B1 barium sulfide
functional: DFT-r2SCAN
remark: without LO-TO splitting
highest-frequency Γ mode without LO–TO splitting: 147 cm^-1
measured: highest zone-centre phonon 150 cm⁻¹ (infrared reflection TO mode)

MgZnO2 (P4/mmm, #123), ε_biax = +1.5% in the (001) plane
functional: DFT-PBEsol
total (electronic + ionic) dielectric constant: 18.6

CoNiSi4 (R-3m), +2% biaxial strain in the (0001) plane, other dimensions held
functional: GFN1-xTB (tight binding)
E_strained − E_unstrained: 9.984 meV/atom
average in-plane stress (σ_xx + σ_yy)/2 (tensile > 0): 5.115 GPa

AuScSe2 (P3m1, #156)
functional: PET-OMAD-S (machine-learned potential)
lowest zone-center optical phonon frequency (negative if imaginary): 62.92 cm^-1

TiPdSi2 (P21/m), at 9 GPa
functional: DFT-PBEsol
electronic DOS in a window of about ±0.2 eV centered on the Fermi energy: 0.324 states/eV per atom

CuPt-ordered Ga2AsSb (R3m, #160), ε_biax = +2.4% in the (11-20) plane
functional: PET-OMat-S (machine-learned potential)
atomic volume: 27.9 Å³/atom

AgPd2Au (Cmmm, #65)
functional: PET-OMat-S (machine-learned potential)
atomic volume: 16.6 Å³/atom

RuNiZnSn (P4mm, #99), lattice fixed to that of FeNiZnSn
functional: DFT-PBE
electronic DOS in a window of about ±0.2 eV centered on the Fermi energy: 0.648 states/eV per atom
mean Fermi speed: 3.984 10⁵ m/s

Ge5C3 (R3m, #160), at a pressure of 2 GPa
functional: GFN1-xTB (tight binding)
remark: doubtful: it relaxed to a cell whose proportions differ from the given one's by over 8%
atomic volume: 14.7 Å³/atom

Mn2IrCo (C2/m), at 2.5 GPa
functional: DFT (LDA)
remark: not the ground state
net magnetization: 0.00 μB/atom

SnCO4 (P2, #3)
functional: DFT-PBEsol
computed smallest valence-to-conduction band gap at the same k-point: 1.791 eV

PbSnS2 (R-3m)
functional: DFT (LDA)
formation energy per atom: -0.57 eV atom⁻¹

Hf3ZrO8 (P-4m2, #115), ε_biax = -1% in the (100) plane
functional: DFT-PBE
atomic volume: 11.2 Å³/atom

Zr2Ti3N5 (I4/mmm, #139), ε_biax = -1.5% in the (001) plane
functional: DFT-PBEsol
lattice parameter a: 3.045 Å
lattice constant c: 21.97 Å
volumetric mass density: 6.456 g/cm^3
average distance from each atom to its closest neighbor: 2.114 Å
shortest center-to-vertex distance in the Zr coordination polyhedron: 2.153 Å
longest center-to-vertex distance in the Zr coordination polyhedron: 2.234 Å

TaNb3Co8 (R3m, #160), +3% (0001) biaxial strain, out-of-plane dimension fixed
functional: CHGNet 0.3.0 (machine-learned potential)
E_strained − E_unstrained: 32.76 meV/atom
average in-plane stress (σ_xx + σ_yy)/2 (tensile > 0): 12.25 GPa

Li7SbO6 (R3, #146), shear strain of +2.4% between the [1-100] and [11-20] directions
functional: DFT-PBEsol
conduction-band effective mass: 0.65 m_0

LaPdBiSb (P4/nmm, #129)
functional: MACE-MPA-0 (machine-learned potential)
formation energy per atom: -0.87 eV atom⁻¹

γ-germanium nitride (Fd-3m, #227), ε_biax = -1% in the (111) plane
functional: DFT (LDA)
lattice parameter a: 8.139 Å
volumetric mass density: 6.750 g/cm^3
average distance from each atom to its closest neighbor: 1.902 Å
shortest center-to-vertex distance in the Ge coordination polyhedron: 1.871 Å
longest center-to-vertex distance in the Ge coordination polyhedron: 1.972 Å
strain component in the direction normal to (111): 0.374 %
measured: unstrained Ge3N4 (γ, spinel, Fd-3m): a = 8.213 Å, density 6.57 g/cm³

In3As2Sb (I-4m2, #119)
functional: PET-MAD-S 1.6 (machine-learned potential)
atomic volume: 30.5 Å³/atom

YScInN3 (Imm2, #44)
functional: SevenNet-0 (machine-learned potential)
Hill shear modulus: 79.71 GPa
isotropic Young's modulus in the Voigt–Reuss–Hill (VRH) scheme: 206.1 GPa
Poisson's ratio ν_H in the Hill approximation: 0.293
v_L (polycrystal): 6.673 km s⁻¹
polycrystalline transverse sound velocity: 3.611 km s⁻¹
θ_D from the mean sound velocity: 508.2 K

HfSSe (P-3m1, #164)
functional: PBE+D3(BJ)
formation energy per atom: -1.51 eV atom⁻¹

CoZn2WO6 (R3, #146)
functional: PBE+U
lattice parameter a: 5.261 Å
lattice constant c: 13.99 Å

sulfur (P3121, #152)
functional: DFT-PBE
volumetric mass density: 1.565 g/cm^3
average distance from each atom to its closest neighbor: 2.071 Å
lattice parameter a: 5.172 Å
lattice constant c: 4.406 Å
⟨d⟩ from the S site to its 2 NNs: 2.071 Å
measured: S (S8 molecular solid, Fddd): density 2.07 g/cm³ (298 K)

Ti3NbC4 (P-43m)
functional: DFT-PBEsol
computed band gap: 0.00 eV